First-principles data

Formula, Symmetry, Functional, Calculated Eg [eV], lab value
LaPdSb (lanthanum palladium antimonide), P63mc, PBEsol, 0.00, -
zircon (ZrSiO4), -, GW (G0W0@r2SCAN), 7.30, "band gap = 6.5 eV (body-centred tetragonal, approximate)"
RbNaCO3, P63/mmc, GW (G0W0@r2SCAN), 7.86, -
CaMgO2 (calcium magnesium oxide), R-3m, r2SCAN, 5.00, -
thiogallate-type CdAl2Se4, -, DD-RSH-CAM with spin-orbit coupling, 3.58, "band gap = 3.07 eV (single crystal, 85 K, transmittance and reflectance)"
beta-Zn2P2O7, C2/m, evGW0, 7.54, -
3R-CuRhO2, -, HSE06, 2.25, "band gap = 1.9 eV (3-layer polytype, powder, absorption edge in diffuse reflectance)"
RbOH, Pnma, r2SCAN, 4.00, -
PbSO4, I41/a, PBEsol, 3.88, -
wurtzite MgTe, P63mc, HSE06, 3.31, "band gap = 3.49 eV (β, wurtzite, direct)"
LiGaSnO4 (lithium gallium tin oxide), P4122, HSE06, 4.11, -
BeAl2S4 (beryllium aluminum sulfide), Fd-3m, HSE06, 3.15, -